{"compound": "zirconium tungsten titanium silicide Zr2WTiSi4", "space_group": "Pm", "method": "r2SCAN", "lattice constant a [Å]": 5.116, "lattice constant b [Å]": 3.741, "lattice constant c [Å]": 6.658, "density [g/cm³]": 6.866, "mean distance to the nearest neighbour [Å]": 2.525, "β of the conventional cell [°]": 92.09}
{"compound": "iron cobalt nickel nitride FeCo2NiN", "space_group": "P4/mmm", "method": "r2SCAN", "lowest optical phonon at the zone centre (negative if imaginary) [cm⁻¹]": 137.8}
{"compound": "titanium tungsten nitride Ti2W2N3", "space_group": "I4/mmm", "method": "PET-OMat-S (machine-learned potential)", "remark": "without LO-TO splitting", "highest zone-center phonon [cm⁻¹]": 714}
{"compound": "magnesium scandium zirconium oxide MgSc2ZrO6", "space_group": "R3", "method": "r2SCAN+D3(BJ)-ATM", "mean electronic relative permittivity": 4.144, "long-wavelength refractive index (mean over directions)": 2.036, "birefringence (extraordinary less ordinary index)": -0.066}
{"compound": "Rb2LiSbCl6", "space_group": "Fm-3m", "system": "on the lattice of Rb2LiAlCl6", "method": "G0W0+BSE", "refractive index at 589 nm with excitons": 2.019}
{"compound": "strontium yttrium silver fluoride Sr2YAgF8", "space_group": "I4/mmm", "method": "HSE06", "formation energy [eV per atom]": -3.7}
{"compound": "Ge4S2SeTe", "space_group": "Cm", "system": "at a pressure of 1.5 GPa", "method": "HSE06", "calculated band gap [eV]": 0.4}
{"compound": "As3AlN3Sb", "space_group": "Cm", "method": "r2SCAN", "volume [Å³ per atom]": 17}
{"compound": "lead mercury tin telluride Pb4Hg2SnTe7", "space_group": "R3m", "method": "MACE-MPA-0 (machine-learned potential)", "remark": "without LO-TO splitting", "highest zone-center phonon [cm⁻¹]": 130}
{"compound": "CuAgZnSiSTe3", "space_group": "P1", "system": "+1.6% equibiaxial strain in (001)", "method": "PBEsol", "energy relative to the unstrained cell [meV/atom]": 2.315, "mean in-plane stress, positive in tension [GPa]": 0.914}
{"compound": "magnesium lanthanum silicide Mg4LaSi3", "space_group": "P4/mmm", "method": "HISS", "volume [Å³ per atom]": 21}
{"compound": "rubidium cadmium indium chloride RbCdInCl6", "space_group": "P312", "method": "PBEsol", "volume [Å³ per atom]": 31}
{"compound": "ReSi", "space_group": "P213", "method": "LDA", "density of states within about 0.2 eV of the Fermi level [states/eV per atom]": 0.635}
{"compound": "Li2Mg2AlGaO6", "space_group": "C2", "method": "optB86b-vdW", "electron effective mass [electron masses]": 0.40}
{"compound": "Ir-Rh-Ga compound IrRh2Ga3", "space_group": "P4/mmm", "method": "HSE06", "lowest optical phonon at the zone centre (negative if imaginary) [cm⁻¹]": 71.25}
{"compound": "Ge2TiF8", "space_group": "C2/m", "method": "rVV10", "calculated smallest direct gap [eV]": 2.601}
{"compound": "BeCdSeTe", "space_group": "Pmm2", "system": "+1% equibiaxial strain in (100)", "method": "PET-MAD-S 1.6 (machine-learned potential)", "lowest optical phonon at the zone centre (negative if imaginary) [cm⁻¹]": 66.14}
{"compound": "InGa7Se6S2", "space_group": "P3m1", "system": "at a pressure of 1.5 GPa", "method": "HSE06+D3(BJ)", "calculated smallest direct gap [eV]": 1.790}
{"compound": "W-Cd-Al compound WCdAl2", "space_group": "I4/mmm", "method": "vdW-DF3-opt2", "calculated band gap [eV]": 0.0}
{"compound": "CaAlAsO", "space_group": "P63mc", "method": "PBEsol", "static dielectric constant": 13}
{"compound": "Mn-Fe-Pb compound Mn2FePb", "space_group": "F-43m", "method": "PBEsol", "remark": "not the ground state", "volume [Å³ per atom]": 14}
{"compound": "barium calcium arsenide BaCaAs2", "space_group": "P-6m2", "method": "LC-ωPBE", "calculated smallest direct gap [eV]": 5.507}
{"compound": "magnesium hafnium titanium oxide Mg2HfTiO6", "space_group": "R3", "method": "PBEsol", "static dielectric constant": 17}
{"compound": "zinc mercury selenide ZnHgSe2", "space_group": "Cm", "system": "uniaxially strained by -1% along [001]", "method": "LAK", "calculated smallest direct gap [eV]": 0.725}
{"compound": "Pb8SSe6Te", "space_group": "Cmmm", "method": "PET-OMAD-S (machine-learned potential)", "formation energy [eV per atom]": -0.5}
{"compound": "Sr-Pt-Ga compound Sr2Pt2Ga", "space_group": "C2/m", "method": "BEEF-vdW", "volume [Å³ per atom]": 25}
{"compound": "In4GaAs3Sb2", "space_group": "R3m", "system": "+0.5% equibiaxial strain in (11-20)", "method": "PBEsol", "energy relative to the unstrained cell [meV/atom]": 0.388, "mean in-plane stress, positive in tension [GPa]": 0.444}
{"compound": "Hg2Zn2SeS3", "space_group": "C2", "method": "PBEsol", "electron effective mass [electron masses]": 0.05}
{"compound": "Na-Ca-Cd-Bi compound NaCaCdBi", "space_group": "F-43m", "method": "HSE06", "formation energy [eV per atom]": -0.5}
{"compound": "sodium lithium zirconium selenide NaLiZrSe3", "space_group": "C2/m", "system": "+1.6% (001) biaxial strain, out-of-plane dimension fixed", "method": "PET-MAD-S 1.6 (machine-learned potential)", "energy relative to the unstrained cell [meV/atom]": 3.497, "mean in-plane stress, positive in tension [GPa]": 1.512}
{"compound": "gamma-indium monoselenide", "space_group": "R3m", "system": "-1.2% equibiaxial strain in (0001)", "method": "r2SCAN+D3(BJ)", "remark": "without LO-TO splitting", "highest zone-center phonon [cm⁻¹]": 234, "observed": "unstrained InSe (gamma (layered), R3m): highest zone-centre phonon = 227 cm⁻¹ (Raman)"}
{"compound": "SrPbCdO2ICl", "space_group": "Cm", "method": "PBEsol", "calculated smallest direct gap [eV]": 2.961}